At the MS2 level, a sheet of SnGeS2Se2 (+2% uniaxial strain along a shortest lattice vector) shows an E_vac − E_VBM of 6.26 eV.
According to DFT-r2SCAN, diamond-cubic germanium (Fd-3m) has a volume per atom of 22.9 Å^3/atom. In the lab, it shows a volume of 22.64 Å³/atom (298 K, diffraction).
According to revPBE, monoclinic HfO2 (P21/c) has an electron band mass of 1.27 m_e.
According to PET-OMAD-S (machine-learned potential), In5AlP3As3 (P3m1) (remark: without LO-TO splitting) has a highest Γ-point phonon frequency of 353 1/cm.
According to DFT-PBE, YAlSe3 (R3c) has a volume per atom of 24.7 Å^3/atom.
According to DFT-r2SCAN, AuGaTe2 (R3m) (on the lattice of AuInTe2) has a Fermi velocity averaged over the Fermi surface of 3.472 10⁵ m/s.
According to SevenNet-l3i5 (machine-learned potential), ThO2 (I41/amd) has an E_f of -3.70 eV atom⁻¹. Experiment gives ThO2 (Fm-3m) a formation enthalpy of -291.6 kcal/mol (298 K).
According to r2SCAN+D3(BJ), MoSeTe (P-6m2) (-3% biaxial strain in the (0001) plane) has a total energy per atom referenced to zero strain of 25.83 meV/atom and an average in-plane stress (σ_xx + σ_yy)/2 (tensile > 0) of -6.358 GPa.
According to DFT-PBEsol, Ti3VWC5 (R3m) has an E_f of -0.71 eV atom⁻¹.
According to DFT-PBE, Mn3InC (Pm-3m) (spins ferromagnetic) has a calculated band gap E_g of 0.00 eV.
According to GFN1-xTB (tight binding), SnSi3Ge4 (Cc) has an energy relative to the Cm ordering with 42% unlike pairs of -3.827 meV/atom.
According to PET-OMAD-S (machine-learned potential), ordered Ge0.75Si0.25 (R3m) (-3% biaxial strain in the (10-10) plane, other dimensions held) (remark: without LO-TO splitting) has a highest Γ-point phonon frequency of 416 1/cm.
According to DFT-PBEsol, rubidium magnesium fluoride (RbMgF3) (Pm-3m) (on the lattice of CsMgF3) has a mean distance to the closest neighbouring atom of 2.260 Å and a mean Rb-site bond distance (CN = 12) of 2.951 Å.
According to GW (G0W0@PBE), 4H-GeC (P63mc) has a calculated direct gap E_g,dir of 4.155 eV.
At the DFT-PBE level, SrMn2O4 (C2/c) (+1.5% uniaxial strain along [100]) (remark: doubtful) shows an electron band mass of 1.48 m_e.
At the DFT (LDA) level, CaAu2Se4 (I41/a) shows an E_f of -0.61 eV atom⁻¹.